Simulation summary

| crystal | symmetry | system | theory | volume [Å^3/atom] | measured |
|---|---|---|---|---|---|
| ordered Ge$_{0.5}$Si$_{0.5}$C | #160 | biaxial ε$_∥$ = +2.4%, (0001) plane | GGA-PBE | 12.4 | - |
| zinc-blende GaAs | F-43m | +1.5% biaxial strain in the (001) plane | GFN1-xTB (tight binding) | 24.4 | unstrained GaAs (F-43m): volume = 22.59 Å³/atom (diffraction) |